Computed values

When cubic SnBaO3 (space group #221) is calculated with AFQMC on the volume (with the RPA's size correction), the AFQMC atomic volume is 13.91 Å³/atom, the AFQMC volume correction is -0.4 % and the auxiliary-field QMC bulk modulus B is 163 GPa. When it is measured, the volume is 13.87 Å³/atom (diffraction) and the bulk modulus is 176 GPa (cubic perovskite, powder, 300 K, high-pressure synchrotron x-ray diffraction).